We ran HSE06+D3(BJ) on CuC₂NH₂Br in P1̄ ((010) in-plane biaxial strain of -2.4%) and found that its mean atomic volume is 13 Å3/atom. In experiments on unstrained CuC2NH2Br (P-1), the volume is 13.89 Å³/atom (120 K, diffraction).
We ran PBEsol on Mg₆GeO₈ in Fm3̄m and found that its mh* (harmonic average over directions) is 1.128 mₑ, its shear modulus (VRH average) is 106.4 GPa, its E_VRH is 256.4 GPa, its C11 is 261.9 GPa and its C12 is 86.72 GPa.